Calculated properties

formula, symmetry, case, functional, remark, result, lab value
Ca2CrMoO8, I-4m2, -, TPSS, doubtful, calculated band gap 2.69 eV, -
Cs4HgCdTe2, R-3m, "neutral antisite Hg on the Cd sublattice (HgCd), -2% equibiaxial strain in (0001) ∥ cubic {111}, supercell size: 32 atoms", HSE, -, calculated widest gap near the Fermi level 2.276 eV; calculated gap between filled and empty levels 2.276 eV, -
(001) MoP4 surface, C2/c, 10.8 Å thick film, LDA, -, work function 5.10 eV, -
(100) TiNbGe2Si2 surface, C2, 6.4 Å thick film, r²SCAN, "doubtful: the k-mesh, or the interpolation on it, may be too coarse", density of states within about 0.2 eV of the Fermi level 0.501 states/eV per atom, -
GaAl5N6, P3m1, "Mg substituting for Ga (MgGa), sublattice concentration 1/4", GGA-PBEsol, -, lattice constant a 3.125 Å; lattice constant c 15.14 Å; mean distance from the doped site to its 4 nearest neighbours 2.023 Å; change in volume per atom 0.504 %, -
Ti2CN, R-3m, "neutral C vacancy defect (VC), relative to the pure elements, supercell of 28 atoms", vdW-DF2, doubtful: it includes the strain energy of another functional's geometry, defect formation energy 1.07 eV, -
Ta2Nb2As3P, P1, -, PET-MAD-S 1.6 (machine-learned potential), -, transverse speed of sound in a polycrystal 3.117 km/s; elastic Debye temperature 400.5 K, -
ZnSiO3, Ibam, -, HSE06@PBE, -, calculated band gap 5.42 eV, -
Ni2Al5, R-3m, "Ge substituting for Al (site 2 of 3), 1 in 20", GGA-PBE, -, density of states within about 0.4 eV of the Fermi level 0.391 states/eV per atom, -
InGaAl4P4As2, C2, -, PET-OMAD-S (machine-learned potential), -, bulk modulus 74 GPa, -
WRh3, P6_3/mmc, -, GGA-PBEsol, -, density of states within about 0.2 eV of the Fermi level 0.773 states/eV per atom, -
(110) CrB4 surface, Immm, 7.3 Å thick film, SevenNet-l3i5 (machine-learned potential), -, surface energy 2.39 J/m², -
Ga2AlP2As, Cm, "(010) surface, 3.9 Å film", GGA-PBEsol, -, electron affinity 3.80 eV, -
(11-20) AgAuCuSn surface, P3m1, 6.3 Å thick film, PBE+D3, -, work function 4.36 eV, -
HfZrTiN3, P3m1, "V substituting for Hf, 1 in 4", r²SCAN, -, lattice constant a 3.137 Å; lattice constant c 7.651 Å; mean distance from the doped site to its 6 nearest neighbours 2.210 Å; change in volume per atom -1.874 %, -
(11-20) Ge3Si surface, R3m, "d_slab = 12.0 Å, hydrogen termination", GGA-PBE, -, calculated band gap 0.79 eV, -
(0001) hexagonal Li3Sb surface, -, 4.2 Å thick film, GGA-PBE, -, ionization potential 3.06 eV, "Li3Sb (α, Na3As type, P63/mmc): ionisation energy = 3.9 eV (photoemissive threshold)"
SnGe2SeTe2, Cm, "(010) surface, 8.5 Å film", GGA-PBE, -, calculated smallest direct gap 0.787 eV, -
PdNi3Ge2Si2, Pm, "neutral Pd vacancy defect (VPd), relative to the pure elements, supercell of 32 atoms", GGA-PBEsol, -, defect formation energy 2.01 eV, -
galena (PbS), Fm-3m, "(001) surface, 12.0 Å film", HSE, -, calculated band gap 1.92 eV, "bulk PbS (NaCl type, Fm-3m): band gap = 0.42 eV"
RbKAl2F8, Cmmm, -, GGA-PBEsol, -, highest zone-centre vibration of the computed cell 658.4 cm⁻¹, -
BN, P-6m2, -, LDA, -, calculated band gap 4.17 eV, optical gap = 6.04 eV (deep-UV cryogenic micro-photoluminescence of the exciton)
InGaN2, Cm, -, HSE06@PBE, -, calculated band gap 1.50 eV, "In0.5Ga0.5N (alloy, wurtzite, P63mc): band gap = 1.75 eV (film, 295 K, optical absorption)"
alpha-Si3N4, P31c, "Al substituting for Si (site 1 of 2), 1 in 12", GGA-PBE, -, lattice constant a 7.861 Å; lattice constant c 5.668 Å; mean distance from the doped site to its 4 nearest neighbours 1.847 Å; change in volume per atom 1.577 %, -